{"formula": "RuCoAl2", "sg": "Fm-3m", "xc": "DFT-LDA", "atomic volume [Å³ per atom]": 12.0}
{"formula": "MgSnS₃", "sg": "R3m", "xc": "vdW-DF-C09", "atomic volume [Å³ per atom]": 20.8}
{"formula": "SnSi₅", "sg": "P3m1", "xc": "PET-MAD-S 1.6 (machine-learned potential)", "atomic volume [Å³ per atom]": 22.4}
{"formula": "zinc(II) selenide (ZnSe)", "sg": "P3m1", "xc": "Stillinger-Weber (force field)", "atomic volume [Å³ per atom]": 22.8, "lab value": "ZnSe (F-43m): volume = 22.76 Å³/atom (diffraction)"}
{"formula": "zincblende cadmium(II) sulfide", "sg": "F4̄3m", "case": "at 8 GPa", "xc": "SevenNet-l3i5 (machine-learned potential)", "atomic volume [Å³ per atom]": 23.4, "lab value": "CdS (F-43m) at ambient pressure: volume = 24.81 Å³/atom (diffraction)"}
{"formula": "rutile GeO2", "sg": "P42/mnm", "case": "+0.5% biaxial strain in the (001) plane", "xc": "GGA-PBEsol", "atomic volume [Å³ per atom]": 9.5, "lab value": "unstrained GeO2 (P42/mnm): volume = 9.23 Å³/atom (diffraction)"}
{"formula": "Pb3S2Se", "sg": "I4/mmm", "case": "+0.8% biaxial strain in the (001) plane", "xc": "GGA-PBE", "atomic volume [Å³ per atom]": 28.5}
{"formula": "CaMnBiBr", "sg": "Pmm2", "xc": "MACE-MPA-0 (machine-learned potential)", "remark": "not the ground state; doubtful: it relaxed to a cell whose proportions differ from the given one's by over 8%", "atomic volume [Å³ per atom]": 30.1}
{"formula": "LiPd", "sg": "P-6m2", "xc": "SevenNet-l3i5 (machine-learned potential)", "atomic volume [Å³ per atom]": 14.2, "lab value": "volume = 13.85 Å³/atom (diffraction)"}
{"formula": "HgCdSe₂", "sg": "P3m1", "case": "at 2 GPa", "xc": "Stillinger-Weber (force field)", "atomic volume [Å³ per atom]": 26.9}
{"formula": "WMoS₃Se", "sg": "P3m1", "xc": "rev-vdW-DF2", "atomic volume [Å³ per atom]": 18.5}
{"formula": "WTeO₆", "sg": "P4cc", "xc": "PET-OMAD-S (machine-learned potential)", "atomic volume [Å³ per atom]": 13.6}
{"formula": "BaCaHf2O6", "sg": "P4/mmm", "xc": "PET-OMat-S (machine-learned potential)", "atomic volume [Å³ per atom]": 14.3}
{"formula": "WMoS₄", "sg": "P6̄m2", "case": "-1% uniaxial strain along [11-20]", "xc": "optB88-vdW", "atomic volume [Å³ per atom]": 18.3}
{"formula": "beta-germanium monotelluride", "xc": "GGA-PBEsol", "atomic volume [Å³ per atom]": 25.7, "lab value": "volume = 26.81 Å³/atom (diffraction)"}
{"formula": "TiNi₃Al₂", "sg": "P3̄m1", "xc": "PET-OMat-S (machine-learned potential)", "atomic volume [Å³ per atom]": 12.5}